Computed values

Q: What does PET-OMat-S (machine-learned potential) give for orthorhombic ZnHg2S2Se (space group Cmc2_1, No. 36)?
A: The volume is 26 Å³/atom.

As measured, CuAlSe2 (I-42d) has a volume of 21.54 Å³/atom (diffraction).
Q: What does SevenNet-0 (machine-learned potential) give for orthorhombic CuAlSe2 (space group Pmn2_1, No. 31)?
A: The volume is 22 Å³/atom.

Task: estimate the MACE-MPA-0 (machine-learned potential) result for hexagonal Co3Ni (space group P6_3/mmc, No. 194) (uniaxial strain ε = -1.6% along [1-100]).
Answer: volume 11 Å³/atom

Q: What does SG4 give for BaSr3Zr4O12 (space group Amm2)?
A: The volume is 14 Å³/atom.

Q: What does HSE12s give for hexagonal Ti4InSiC2 (space group P-6m2, No. 187)?
A: The volume is 14 Å³/atom.

Task: estimate the r2SCAN result for full-Heusler VFe2Al.
Answer: volume 11 Å³/atom

Q: What does SOGGA11 give for orthorhombic Nb2NiPt (space group Pmm2, No. 25) (at a pressure of 2 GPa)?
A: The volume is 15 Å³/atom.

Q: What does r2SCAN give for Hf2N2O (space group C2/m) (+1% biaxial strain in the (001) plane)?
A: The volume is 12 Å³/atom.